Formula & Symmetry & System & Theory & Result & observed \\
\hline
Sr₂CrO₄ & I4/mmm & - & r2SCAN+U & density 5.31 g/cm³; energy above competing phases -16 meV/atom & - \\
CsHClF & Ima2 & - & HSE06 hybrid DFT & calculated least direct gap 6.49 eV & - \\
LaCrC2 & Amm2 & double counting: fixed, kelvin: 600 & PBEsol+DMFT at 600 K with a fixed double counting, paramagnetic & paramagnet's gap by DMFT 0.0 eV; mass enhancement by DMFT 3.2; electronic heat capacity coefficient γ by DMFT, per formula unit 31.3 mJ/(mol K²); lasting local moment by DMFT 1.7 μB; instantaneous local moment by DMFT 2.57 μB & - \\
Li2NiIn & F-43m & - & r2SCAN meta-GGA & formation energy -0.20 eV per atom & - \\
RbCuFeF6 & P1 & - & r2SCAN+U & net magnetic moment 0.00 μB per atom & - \\
Ra2AcNbO6 & C2/m & - & GGA-PBEsol & formation energy -2.98 eV per atom & - \\
FrFeMo₂O₈ & C2/m & - & r2SCAN+U & largest atomic moment 4.04 μB; magnetisation 0.00 T; lead of parallel spins over the best other order -3 meV per magnetic atom & - \\
CrO₃ & P4/nmm & - & HSE06 hybrid DFT & calculated band gap 0.00 eV & CrO3 (Ama2): optical gap 2.0 eV \\
CuBC₄N₄ & P-43m & - & GGA-PBE & formation energy 0.22 eV per atom & - \\
shandite-type Ni3Pb2Se2 & R-3m & - & r2SCAN meta-GGA & net magnetic moment 0.05 μB per atom & - \\
K3CuCoO4 & P-1 & - & r2SCAN meta-GGA & density 2.96 g/cm³; energy above competing phases 69 meV/atom; cohesive energy 3.80 eV/atom & - \\
Cs₂TlNiF₆ & R-3m & - & r2SCAN+U & largest atomic moment 1.70 μB; magnetisation 0.00 T; lead of parallel spins over the best other order -5 meV per magnetic atom & - \\
ZrNCl & P2₁3 & - & r2SCAN+rVV10 & net magnetic moment 0.00 μB per atom & - \\
Sm2Mg3Os & P4/mmm & - & the free ion's multiplets & free f ion's effective moment at 300 K 1.6 μB & - \\
Sr2CuWO6 & I4/m & - & r2SCAN+U & volume 12.4 Å³ per atom & volume 12.40 Å³/atom (diffraction) \\
Th₄Pa₃Re₃ & P6₃mc & - & r2SCAN meta-GGA & bulk modulus 93 GPa & - \\